Calculated properties

| Crystal | Space group | Case | lab value | Method | Remark | Result |
|---|---|---|---|---|---|---|
| NbTa5C6 | C2/m | ε_[100] = -0.8%, uniaxial | - | r2SCAN meta-GGA | - | longest C bond length in the first coordination shell 2.252 angstrom; average strain perpendicular to the loading direction 0.204 % |
| TiZrGe2Si2 | C2 | +1% (001) biaxial strain | - | DFT (PBEsol) | - | average volume per atom 16.1 Å3/atom |
| MgCaTe4 | P21/c | - | - | DFT (PBE) | - | calculated E_g 1.39 eV |
| cubic calcium difluoride | - | -0.5% (111) biaxial strain | unstrained CaF2 (Fm-3m): smallest direct gap 12.1 eV (far-UV reflectance) | HSE06@PBE | - | calculated lowest direct bandgap 10.17 eV |
| MoWSSe3 | Cm | - | - | PET-OMat-S+D3(BJ) (machine-learned potential) | - | lowest optical-branch frequency at the BZ center (negative for an imaginary mode) 24.00 cm^-1 |
| TaBiBa2O6 | P4/mmm | - | - | r2SCAN meta-GGA | - | DOS near E_F (about ±0.2 eV) 0.085 states/eV per atom |
| Zr3SrBa2O9 | Amm2 | - | - | DFT (PBE) | - | CBM effective mass 0.53 m0 |
| In4AuNi7 | P-6m2 | at 4 GPa | - | PW91 | - | DOS near E_F (about ±0.4 eV) 0.644 states/eV per atom |
| PbBa2GeF12 | C2/m | - | - | DFT-LDA | - | calculated lowest direct bandgap 3.227 eV |
| PdNa2C2 | P-3m1 | +1% (0001) biaxial strain | - | DFT (PBEsol) | doubtful | orientationally averaged electronic relative permittivity ε_r,∞ 7.899; polarization-averaged long-wavelength refractive index 2.810 |
| GaPbCu6 | Pmm2 | - | - | SevenNet-l3i5 (machine-learned potential) | - | average volume per atom 14.3 Å3/atom |
| Pb2CGe | R3m | - | - | PET-MAD-S 1.6 (machine-learned potential) | - | lowest optical-branch frequency at the BZ center (negative for an imaginary mode) 41.50 cm^-1 |